First-principles data

With PBEsol, we obtain for face-centered cubic Pd(110) surface (12.5 Å slab) a vacuum work function of 4.94 eV. Measurements on it find a work function of 5.2 eV ((110) face).
With PBE, we obtain for Al$_2$Ru$_3$Nb(10$\bar{1}$0) surface [P$\bar{3}$m1] (7.5 Å slab) a vacuum work function of 4.33 eV.
With PBE, we obtain for MoW$_2$(10$\bar{1}$0) surface [P$\bar{3}$m1] (7.7 Å slab) a vacuum work function of 3.91 eV.
With PBE+D3, we obtain for a 2D sheet of PbSiN$_2$ [P3m1] (2-layer stack) (remark: doubtful) a vacuum work function of 5.83 eV.
With PBEsol, we obtain for the (11-20) surface of InBSb2 [P3m1] (6.1 Å film) (remark: doubtful) a vacuum work function of 3.92 eV.
With LDA, we obtain for the (010) surface of TaNb2CN2 [Immm] (6.6 Å film) a vacuum work function of 3.65 eV.
Calculations on SnInAu(11$\bar{2}$0) surface [R$\bar{3}$m] (9.3 Å slab) with PBE yield a vacuum work function of 4.10 eV.
Calculations on a sheet of CuGaI4 [C2/m] (2 layers) with r2SCAN yield a vacuum work function of 5.14 eV.